Calculated properties

compound	symmetry	system	method	remark	result	experimental value
Ti3V3MoCo	Fmm2	-	MACE-MPA-0 (machine-learned potential)	-	cell volume per atom 14.3 Å3/atom	-
CaTiPb2O6	P4mm	-	r²SCAN	-	electron effective mass 0.38 m_e	-
Cd3Zn2STe4	Cm	at 3 GPa	Stillinger-Weber (force field)	-	cell volume per atom 28.1 Å3/atom	-
Ta3N5	Cmcm	+1.5% uniaxial strain along [001]	r²SCAN	-	electron effective mass 0.44 m_e	-
α-PbO2-type SnO2	-	-	PBEsol	doubtful	hole effective mass (harmonic mean over directions) 2.208 m_e	-
MnGa2SbO8	Cmmm	-	r²SCAN	-	maximum first-shell bond length around oxygen 2.004 Å	-
C12H12S4	P21/c	at 1 GPa	r2SCAN+D3(BJ)	-	cell volume per atom 9.4 Å3/atom	C12H12S4 (P21/c) at ambient pressure: volume 10.66 Å³/atom (296 K, diffraction)
K2TeO4	I4/mmm	-	LMBJ	doubtful	hole effective mass (harmonic mean over directions) 3.760 m_e	-
L12 TiPd3	Pm-3m	-	r2SCAN+rVV10	-	theoretical band gap E_g 0.00 eV	-
Cu4AgAl5	P4/mmm	+1.2% uniaxial strain along [110]	PBEsol	-	cell volume per atom 13.7 Å3/atom	-
SiSSe	P2_1/c	+1% uniaxial strain along [001]	HSE06+D3	-	cell volume per atom 26.3 Å3/atom	-
In3TeSeS2	P-1	P-1 order with 60% unlike pairs	PBEsol	-	formation energy per atom -0.45 eV/atom	-
stannite Cu2ZnSiTe4	-	+1.6% biaxial strain in the (001) plane	r²SCAN	-	strain energy per atom 3.093 meV per atom; average of the two in-plane principal stresses (tension taken as positive) 1.125 GPa	-
Fe4Ni5	I4/mmm	-	HSE06	doubtful: it relaxed to a cell whose proportions differ from the given one's by over 8%	cell volume per atom 11.7 Å3/atom	-
FeCoIn	I4mm	-	PBEsol+SOC	-	magnetization M 1.31 μB/atom	-
PbPd6Bi	P4/mmm	-	PBEsol	-	formation energy per atom -0.28 eV/atom	-